Calculated properties

According to rev-vdW-DF2, boron nitride in P-6m2 ((0001) plane strained biaxially by -1%) has a mean electron mass of 0.81 m_e.
According to DFT (PBEsol), Al2AsSb in R3m (+2% strain along the [11-20] axis, no transverse cell relaxation) (remark: without LO-TO splitting) has a top optical phonon of 349 cm-1.
According to DFT (PBEsol), V2RuNiSi2 in R3m has a lattice constant a of 3.981 Å, a lattice constant c of 19.03 Å, a density of 6.062 g/cm³ and a mean distance to the nearest neighbour of 2.398 Å.
According to r2SCAN meta-GGA, HfNb2N3 in I4/mmm has an energy of formation of -1.5 eV/atom.
At the DFT (PBEsol) level, NiAgCu2 in P21/m ((010) plane strained biaxially by -2%) shows a volume of 12 Å³/atom.
At the PBE0@PBE level, a freestanding sheet of mercuric chloride shows an ionization energy of 8.9 eV.
At the DFT (PBE) level, beta′-MgAg (+1.5% uniaxial strain parallel to [110]) shows a density of 5.888 g/cm³, a mean distance to the nearest neighbour of 2.883 Å, a shortest distance from Mg to its first shell of neighbours of 2.883 Å, a longest distance from Mg to its first shell of neighbours of 2.904 Å and a mean transverse strain of -0.442 %. As measured, unstrained MgAg (beta', Pm-3m) has a density of 6.05 g/cm³ (single crystal, 250 K).
At the DFT (PBE) level, Mg3Cd4O7 in R3m shows a density of 5.045 g/cm³, a mean distance to the nearest neighbour of 2.093 Å, a lattice constant a of 3.446 Å, a lattice constant c of 60.93 Å and a mean distance from the Cd site to its 4 nearest neighbours of 2.201 Å.
At the PET-OMat-S (machine-learned potential) level, PdNi3SiGe3 in Pm (sheared by +1.12% between the [001] and [010] axes) shows an energy relative to the unstrained cell of 0.366 meV/atom and a shear stress of 0.746 GPa.
At the DFT (PBE) level, V6AuSi in Pm-3 shows a density of 8.008 g/cm³, a mean distance to the nearest neighbour of 2.409 Å, a lattice constant a of 4.792 Å and a mean distance from the Au site to its 12 nearest neighbours of 2.696 Å.
At the PET-OMat-S (machine-learned potential) level, pyrite-type ZnSe2 in Pa-3 shows an energy of formation of -0.3 eV/atom.
At the DFT (PBE) level, CsAu3O2 in P-3m1 ((10-10) plane strained biaxially by -2.25%) shows a hole mass (harmonic mean over directions) of 0.581 m_e, an energy relative to the unstrained cell of 1.346 meV/atom and a mean in-plane stress, positive in tension of -0.269 GPa.
At the rSCAN level, a sheet of CuF2 shows a largest spin moment on one atom of 0.766 μB.
According to DFT-LDA, CuPt-ordered InGaSb2 ((0001) plane strained biaxially by -1%) (remark: without LO-TO splitting) has a top optical phonon of 215 cm-1.
According to DFT (PBE), Fe3CoPt3Ni5 in Pmm2 ((001) plane strained biaxially by -2.25%) has a longest distance from Fe to its first shell of neighbours of 2.707 Å and a strain normal to the (001) plane of 2.553 %.
According to DFT-LDA, CaCu5-type LaCo5 in P6/mmm (at p = 12 GPa) has a density of states within about 0.2 eV of the Fermi level of 1.413 states/eV per atom, a spin polarisation near the Fermi level of -78.11 % and a largest spin moment on one atom of 1.417 μB. When LaCo5 (P6/mmm) at ambient pressure is measured, the ordered moment is 1.6 μB (for Co, 293 K, time-of-flight neutron powder diffraction).
At the r2SCAN meta-GGA level, GdRu2Pb2 in I4/mmm shows a density of states within about 0.2 eV of the Fermi level of 0.522 states/eV per atom, a spin polarisation near the Fermi level of 3.51 % and a largest spin moment on one atom of 6.842 μB.
According to DFT-LDA, ScSbSe2Te in R3m (remark: doubtful: the gap is so narrow that the bands may be inverted) has a mean electron mass of 0.73 m_e.
According to SevenNet-0 (machine-learned potential), GeSi9 in I-4 has a volume of 21 Å³/atom.
According to WC, CoPtFe in P3m1 has a net moment of 1.5 μB/atom.
According to PBEsol+D3(BJ), In6AsSb5 in P3m1 has a theoretical band gap of 0.0 eV.
At the PET-OMat-S (machine-learned potential) level, PbHgSSe in P4/mmm shows an elastic constant C44 of 14.48 GPa, a Poisson's ratio (Hill average) of 0.319, a longitudinal speed of sound in a polycrystal of 3.015 km/s, a transverse speed of sound in a polycrystal of 1.554 km/s and an elastic Debye temperature of 174.8 K.
At the PET-OMat-S (machine-learned potential) level, NbW in P4/mmm shows a volume of 18 Å³/atom.
At the DFT (PBEsol) level, Mn3CuAu2Sn2 in Amm2 shows a net moment of 1.3 μB/atom.